Calculated properties

According to HISS, an As<sub>N</sub> center (site 2 of 2) in anti-bixbyite Zn<sub>3</sub>N<sub>2</sub> (1/16 substitution) has a calculated largest energy gap near the Fermi level of 1.269 eV and a calculated highest occupied to lowest unoccupied eigenvalue gap of 1.269 eV. Measurements on Zn3N2 (cubic anti-bixbyite, Ia-3) find an optical gap of 1.35 eV (film, optical transmittance and reflectance).